{"formula": "GaPO2S2", "sg": "P1, #1", "xc": "EV93", "calculated E_gap [eV]": 3.36}
{"formula": "cubic antiperovskite Sr3SnO", "xc": "MACE-MPA-0 (machine-learned potential)", "average volume per atom [Å^3/atom]": 27.5}
{"formula": "CuPtAl2", "sg": "Cmmm, #65", "xc": "hybrid DFT (HSE06)", "bulk modulus K [GPa]": 163}
{"formula": "MoPtNi2", "sg": "Pmm2, #25", "xc": "DFT-PBEsol", "bulk modulus K [GPa]": 265}
{"formula": "KGaBr3", "sg": "C2/m", "case": "on the lattice of RbGaBr3", "xc": "DD-r2SCANH", "calculated E_gap [eV]": 5.82}
{"formula": "Nb3Co2Ga3", "sg": "P-62m, #189", "xc": "PET-OMat-S (machine-learned potential)", "c44 [GPa]": 79.59, "Poisson's ratio (Voigt–Reuss–Hill average)": 0.353, "longitudinal sound speed in the polycrystalline material [km s⁻¹]": 5.230, "transverse sound velocity vt of the polycrystalline aggregate [km s⁻¹]": 2.491, "Debye temperature from elastic wave velocities [K]": 335.0}
{"formula": "Ca3Si5", "sg": "P-62m", "xc": "hybrid DFT (HSE06)", "heat of formation [eV atom⁻¹]": -0.35}
{"formula": "CaWO4", "sg": "I41/a", "experiment": "volume = 13.03 Å³/atom (diffraction)", "xc": "MS1", "average volume per atom [Å^3/atom]": 13.4}
{"formula": "SnGe7C2", "sg": "I-4m2, #119", "case": "ε_biax = +1% in the (100) plane", "xc": "DFT (r2SCAN)", "lowest ω_opt(Γ) (< 0 if imaginary) [1/cm]": 43.42}
{"formula": "ZrPtGe2", "sg": "P4/nmm, #129", "case": "lattice fixed to that of ZrCoGe2", "xc": "DFT (r2SCAN)", "mean NN distance [Å]": 2.645, "mean distance d_avg of the 4 nearest atoms from the Pt site [Å]": 2.583}
{"formula": "MgAg2GeS4", "sg": "P-42m, #111", "xc": "DFT-PBEsol", "lowest ω_opt(Γ) (< 0 if imaginary) [1/cm]": 25.03}
{"formula": "WSSe", "sg": "P-6m2, #187", "case": "+2.4% [1-100]/[0001] shear strain", "experiment": "WSSe (P3m1): optical gap = 1.89 eV (film, 1 layer, 4 K, reflectance contrast and photoluminescence)", "xc": "HSE06+D3", "calculated E_gap [eV]": 1.30}
{"formula": "NbCrCo", "sg": "Imma, #74", "case": "P = 6 GPa", "xc": "hybrid DFT (HSE06)", "DOS near EF (about ±0.2 eV) [states/eV per atom]": 0.619}
{"formula": "Ga2Al3P2As3", "sg": "R3m", "xc": "DFT (r2SCAN)", "calculated E_gap [eV]": 1.61}
{"formula": "ZnAlAsS", "sg": "R3m, #160", "xc": "DFT-PBEsol", "c13 [GPa]": 39.96, "c33 [GPa]": 140.9, "c44 [GPa]": 32.31, "Poisson's ratio (Voigt–Reuss–Hill average)": 0.282, "longitudinal sound speed in the polycrystalline material [km s⁻¹]": 5.562, "transverse sound velocity vt of the polycrystalline aggregate [km s⁻¹]": 3.063}
{"formula": "TiVSi", "sg": "P4/nmm, #129", "xc": "DFT (r2SCAN)", "DOS near EF (about ±0.2 eV) [states/eV per atom]": 0.511}
{"formula": "Mn2GeSe4", "sg": "I-42m, #121", "xc": "PBEsol+U", "net spin moment [μ_B/atom]": 0.00}
{"formula": "ScZn2Ga", "sg": "P4/mmm, #123", "xc": "OFR2", "heat of formation [eV atom⁻¹]": -0.38}
{"formula": "InGeSbSe4", "sg": "R3m, #160", "xc": "r2SCAN+rVV10", "average volume per atom [Å^3/atom]": 25.4}
{"formula": "Rb2CdZnF6", "sg": "Fm-3m, #225", "xc": "DFT-PBEsol", "Poisson's ratio (Voigt–Reuss–Hill average)": 0.315, "longitudinal sound speed in the polycrystalline material [km s⁻¹]": 4.727, "transverse sound velocity vt of the polycrystalline aggregate [km s⁻¹]": 2.454, "Debye temperature from elastic wave velocities [K]": 328.4}
{"formula": "Na2TlInBr4", "sg": "P2/m, #10", "case": "ε_[100] = -3%, uniaxial", "xc": "N12", "E(ε) − E(0) [meV per atom]": 1.728, "uniaxial stress (tension positive) [GPa]": -0.488}
{"formula": "CsCl-type TiRh", "experiment": "TiRh (P4/mmm): volume = 14.60 Å³/atom (diffraction)", "xc": "DFT (r2SCAN)", "average volume per atom [Å^3/atom]": 14.8}
{"formula": "CaAu2Si", "sg": "R-3m", "xc": "DFT (r2SCAN)", "remark": "doubtful", "resistivity ρ at 300 K [μΩ-cm]": 33.9}
{"formula": "KZrF5", "sg": "Immm, #71", "case": "ε_biax = -0.5% in the (001) plane", "xc": "DFT (r2SCAN)", "remark": "without LO-TO splitting", "maximum zone-center phonon frequency (no LO-TO splitting) [1/cm]": 598}
{"formula": "Al3NP2", "sg": "C222, #21", "xc": "PET-OMAD-S+D3(BJ) (machine-learned potential)", "heat of formation [eV atom⁻¹]": -0.68}
{"formula": "Ag2TlPBr6", "sg": "R-3", "xc": "optPBE-vdW", "remark": "doubtful", "hole eff. mass (directional harmonic avg.) [m0]": 0.553}
{"formula": "AuIn", "sg": "I41/amd, #141", "xc": "DFT (r2SCAN)", "lowest ω_opt(Γ) (< 0 if imaginary) [1/cm]": 25.65}
{"formula": "In2B2AsBi3", "sg": "C2", "xc": "SevenNet-0 (machine-learned potential)", "remark": "doubtful: it relaxed to a cell whose proportions differ from the given one's by over 8%", "average volume per atom [Å^3/atom]": 25.3}
{"formula": "Sb4Al3PAs6", "sg": "R3m", "xc": "MACE-MPA-0 (machine-learned potential)", "heat of formation [eV atom⁻¹]": -0.05}
{"formula": "Ta2Si", "sg": "P-3m1", "case": "-3% biaxial strain in the (10-10) plane", "experiment": "unstrained Ta2Si (I4/mcm): band gap = 0 eV (metallic, no gap)", "xc": "hybrid DFT (HSE06)", "calculated E_gap [eV]": 0.00}
{"formula": "PdRhIn2", "sg": "P4/mmm, #123", "xc": "DFT (r2SCAN)", "calculated E_gap [eV]": 0.00}
{"formula": "MgIn2GeN4", "sg": "I-42m", "xc": "hybrid DFT (HSE06)", "calculated E_gap [eV]": 1.95}